* Ta₃W₂ (space group C2/m), using the Nb₂Ta₃ cell parameters: GGA-PBEsol density of states within about 0.2 eV of the Fermi energy 0.897 states/eV per atom
* CGeSi₆ (space group Cm): GGA-PBEsol density of states within about 0.2 eV of the Fermi energy 0.077 states/eV per atom
* AuPt₄ (space group I4/m): r2SCAN+D3(BJ) density of states within about 0.2 eV of the Fermi energy 1.300 states/eV per atom
* SnCrMn₂ (space group F4̄3m): HSE06 hybrid DFT density of states within about 0.2 eV of the Fermi energy 0.465 states/eV per atom, DOS spin polarization near E_F -49.77 %, elastic constant C11 49.71 GPa, elastic constant C12 57.89 GPa, elastic constant C44 58.00 GPa, maximum atom-resolved spin moment 4.546 μ_B
* AlNbSc₂C (space group P4/mmm): GGA-PBEsol density of states within about 0.2 eV of the Fermi energy 0.569 states/eV per atom, VRH shear modulus G 93.53 GPa, E_Hill 227.4 GPa, elastic constant C11 265.5 GPa, elastic constant C12 37.10 GPa, elastic constant C13 66.96 GPa
* dinickel silicide (Ni₂Si) (space group P6̄2m): GGA-PBEsol density of states within about 0.2 eV of the Fermi energy 0.402 states/eV per atom
* CoCrNb (space group Imma): BEEF-vdW density of states within about 0.2 eV of the Fermi energy 1.452 states/eV per atom
* CoP (space group Pnma): rMGGAC density of states within about 0.2 eV of the Fermi energy 0.493 states/eV per atom
* Sr3MgIn2 (space group P4/mmm): r2SCAN+D4 density of states within about 0.2 eV of the Fermi energy 0.601 states/eV per atom
* CuRhZrSc (space group F4̄3m), (001) plane strained biaxially by +2.25%, remaining dimensions unchanged: GGA-PBEsol density of states within about 0.2 eV of the Fermi energy 0.779 states/eV per atom, mean Fermi velocity ⟨v_F⟩ 3.790 10⁵ m/s, E_strain 15.16 meV atom⁻¹, mean biaxial stress (tension positive) 6.117 GPa
* In₂Ni₃Sb (space group P6/mmm): SG4 density of states within about 0.2 eV of the Fermi energy 0.662 states/eV per atom
* TiHf₂Se₃Te₃ (space group P3m1): rVV10 density of states within about 0.2 eV of the Fermi energy 0.302 states/eV per atom
* Ga₃InAsSb₃ (space group Cm): GGA-PBEsol density of states within about 0.2 eV of the Fermi energy 0.393 states/eV per atom
* InTa₃ (space group P4/mmm), (100) plane strained biaxially by +2.4%, remaining dimensions unchanged: HISS+SOC density of states within about 0.2 eV of the Fermi energy 0.505 states/eV per atom, mean Fermi velocity ⟨v_F⟩ 3.908 10⁵ m/s, E_strain 24.68 meV atom⁻¹, mean biaxial stress (tension positive) 8.283 GPa
* WTaCSe₂ (space group P3m1): HSE06+D3(BJ) density of states within about 0.2 eV of the Fermi energy 0.254 states/eV per atom, VRH shear modulus G 69.13 GPa, E_Hill 168.3 GPa, elastic constant C11 272.6 GPa, elastic constant C12 80.75 GPa, elastic constant C13 36.06 GPa
* Zr₃CN₂ (space group P6̄2m): HISS density of states within about 0.2 eV of the Fermi energy 0.297 states/eV per atom
* GaMn₂C (space group P6₃/mmc), using the Mo₂GaC cell parameters: r2SCAN meta-GGA density of states within about 0.2 eV of the Fermi energy 0.409 states/eV per atom, DOS spin polarization near E_F 10.64 %, maximum atom-resolved spin moment 2.962 μ_B [expt.: GaMn2C (P63/mmc): ordered moment 1.51 μB (film, 150 nm, for Mn, 300 K, neutron diffraction)]
* GaZnZr₂ (space group P4/mmm), using the Zr₂ZnAl cell parameters: r2SCAN meta-GGA density of states within about 0.2 eV of the Fermi energy 0.729 states/eV per atom, mean Fermi velocity ⟨v_F⟩ 3.602 10⁵ m/s, isotropically averaged Drude plasma energy 4.236 eV, ω_p (basal plane) 4.866 eV, bare c-axis plasma frequency ω_p,c 2.542 eV, ρ × λ (directional average) 12.07 10⁻¹⁶ Ω m²
* Sn₃AuBa (space group I4mm): r2SCAN meta-GGA density of states within about 0.2 eV of the Fermi energy 0.243 states/eV per atom, isotropically averaged Drude plasma energy 4.478 eV, ω_p (basal plane) 5.265 eV, bare c-axis plasma frequency ω_p,c 2.175 eV, ρ × λ (directional average) 25.61 10⁻¹⁶ Ω m², basal-plane ρλ 19.07 10⁻¹⁶ Ω m²
* InMg₃Ni₂Rh₂ (space group Fmmm): HSE06 hybrid DFT density of states within about 0.2 eV of the Fermi energy 0.173 states/eV per atom
* NiWTa₂ (space group P4/mmm): HSE06 hybrid DFT density of states within about 0.2 eV of the Fermi energy 0.617 states/eV per atom, mean Fermi velocity ⟨v_F⟩ 3.916 10⁵ m/s
* SnCu₂MgTe₄ (space group P4̄2m): DFT-LDA density of states within about 0.2 eV of the Fermi energy 0.137 states/eV per atom
* W₃Ta₂Mo (space group Cmm2): GGA-PBEsol density of states within about 0.2 eV of the Fermi energy 0.507 states/eV per atom, VRH shear modulus G 109.7 GPa, E_Hill 290.1 GPa, isotropically averaged Drude plasma energy 6.493 eV, ρ × λ (directional average) 9.382 10⁻¹⁶ Ω m², VRH Poisson's ratio 0.322
* Zn₂Cu₂MgO₅ (space group R3m): GGA-PBEsol density of states within about 0.2 eV of the Fermi energy 0.628 states/eV per atom